Simulation summary

compound; symmetry; case; theory; result; experiment
C6H4Br2O2Se; Pc; at 2 GPa; HSE06+D3(BJ); computed band gap 3.90 eV; -
In7P4As3; R3m; R3m ordered phase, 43% dissimilar pairs; SevenNet-l3i5 (machine-learned potential); formation energy from the elements -0.23 eV per atom; -
V5CrAs4; P4/m; -; DFT-PBE; "lattice constant a 9.443 Å; c 3.319 Å"; -
Ta2Co; I4/mcm; -; HSE12+SOC; near-Fermi-level density of states (DOS, window half-width ≈ 0.2 eV) 0.507 states/eV per atom; -
H-type La2Si2O7; -; -0.8% uniaxial strain parallel to [010]; DFT-r2SCAN; volume 13.2 Å³/atom; unstrained La2Si2O7 (P-1): volume = 13.17 Å³/atom (diffraction)
Al3NbMo4; P4/mmm; -; DFT (LDA); near-Fermi-level density of states (DOS, window half-width ≈ 0.2 eV) 0.616 states/eV per atom; -
CuIn4ScO8; F-43m; -; MACE-MPA-0 (machine-learned potential); "polycrystalline shear modulus in the Voigt-Reuss-Hill approximation 44.50 GPa; Hill Young's modulus EH 119.0 GPa; C11 171.9 GPa; C12 96.13 GPa; C44 49.55 GPa; ν_VRH 0.337"; -
Co4PdPt3; P-6m2; -; DFT-PBEsol; volume 13.0 Å³/atom; -
Pb5MgSe3S3; P4/mmm; -; DFT-r2SCAN; volume 27.0 Å³/atom; -
FeCo5Ge3; P6_3/mcm; -; EV93; net magnetization 0.55 μB per atom; -
Mn3Ir; P6_3/mmc; at a pressure of 2 GPa; DFT-PBEsol; "near-Fermi-level density of states (DOS, window half-width ≈ 0.2 eV) 1.055 states/eV per atom; polycrystalline shear modulus in the Voigt-Reuss-Hill approximation 187.8 GPa; Hill Young's modulus EH 475.5 GPa; C11 572.4 GPa; C12 228.1 GPa; C13 198.6 GPa"; -
CdCu2O3; Cmmm; -; MACE-MPA-0 (machine-learned potential); bulk modulus 123 GPa; -